Cu10SnGe in C2/m, no. 12 (under an applied pressure of 3 GPa) was studied in HSE06, where its average DOS within approximately ±0.4 eV of the Fermi level equals 0.216 states/eV per atom.
Within PET-OMat-S (machine-learned potential), TaPd2 in Immm, no. 71 ((001) plane strained biaxially by +3.6%) is found to have a minimum optical phonon frequency ω_min at the Γ point (imaginary modes negative) of 96.01 1/cm.
Tl2SnPbSe3 in Cm, no. 8 was studied in r2SCAN, where its conduction-band effective mass equals 0.18 m0.
cristobalite-type AlPO4 in I-4 (+1.5% uniaxial strain along [100]) was studied in r2SCAN (remark: without LO-TO splitting), where its top zone-centre optical mode equals 1130 1/cm.
WS3 in Im-3, no. 204 was studied in PBEsol, where its cell volume per atom equals 18.3 Å^3/atom.
Cs2PbSe2O8 in R-3m, no. 166 was studied in r2SCAN, where its minimum optical phonon frequency ω_min at the Γ point (imaginary modes negative) equals -26.19 1/cm, its ⟨ε_∞⟩ equals 3.114, its directionally averaged long-wavelength refractive index equals 1.765 and its refractive index difference n_e − n_o equals -0.074.
Li2SrTiO4 in I-42m, no. 121 was studied in HSE06, where its calculated E_g equals 6.56 eV.
Within PBEsol, K2WO4 in Fd-3m, no. 227 is found to have an incompressibility of 43 GPa.
ZnAgRhH6 in F-43m, no. 216 was studied in LDA, where its calculated E_g equals 1.30 eV.
Within LDA, PdIn in Pm-3m (+1% biaxial strain in the (111) plane) is found to have a minimum optical phonon frequency ω_min at the Γ point (imaginary modes negative) of 139.7 1/cm.
Ga3In2Bi5 in I-4m2, no. 119 ((100) plane strained biaxially by +2.4%) was studied in PET-OMat-S (machine-learned potential), where its minimum optical phonon frequency ω_min at the Γ point (imaginary modes negative) equals 24.12 1/cm.
Be4S3O in Amm2, no. 38 was studied in M08-HX, where its calculated E_g equals 5.89 eV.
Within PBEsol, In3SeS in P2/m, no. 10 is found to have a formation enthalpy of -0.38 eV atom⁻¹.
Within rev-vdW-DF2, NiAlGe in F-43m, no. 216 (uniaxial strain ∥ [110]: +2.4%) is found to have an average DOS within approximately ±0.2 eV of the Fermi level of 0.358 states/eV per atom, a mean carrier speed at the Fermi energy of 8.503 10⁵ m/s, a strain energy E_s of 3.592 meV atom⁻¹ and a uniaxial normal stress (compression negative) of 3.307 GPa.
Measurements on ZnSe (F-43m) find a volume of 22.76 Å³/atom (diffraction). Within HSE06, ZnSe is found to have a cell volume per atom of 23.2 Å^3/atom.
Within AM05+SOC, CrRh2Pt in C2/m, no. 12 is found to have a magnetic moment of 0.42 μB/atom.
Ru2O5 in C2/m was studied in PBEsol (remark: without LO-TO splitting), where its top zone-centre optical mode equals 805 1/cm.
ZnAgCu in I4mm was studied in r2SCAN, where its average DOS within approximately ±0.2 eV of the Fermi level equals 0.269 states/eV per atom, its mean carrier speed at the Fermi energy equals 11.56 10⁵ m/s, its intraband plasma frequency ω_p (isotropic average) equals 8.906 eV, its in-plane Drude plasma frequency equals 9.110 eV, its ħω_p,c equals 8.483 eV and its (ρλ)_avg over directions equals 8.240 10⁻¹⁶ Ω m².
RbKPb2S3 in Cm was studied in LDA, where its formation enthalpy equals -0.84 eV atom⁻¹.
AgHgBi2As2 in Pm, no. 6 was studied in HSE06, where its average DOS within approximately ±0.2 eV of the Fermi level equals 0.351 states/eV per atom.
CaZrIr2 in P4/mmm, no. 123 ((001) plane strained biaxially by -1.5%) was studied in PBEsol, where its calculated E_g equals 0.00 eV.
CuC2N3 in Cmcm, no. 63 (ε_biax = +2% in the (001) plane, all other strains zero) was studied in TPSS, where its calculated minimum direct band gap equals 2.834 eV.
Within LDA, Sr2N2Cl in C2/c, no. 15 is found to have an average DOS within approximately ±0.2 eV of the Fermi level of 0.448 states/eV per atom.
Within PET-OMAD-S (machine-learned potential), Mg2Zn3S3Te2 in R3m, no. 160 is found to have a cell volume per atom of 24.1 Å^3/atom.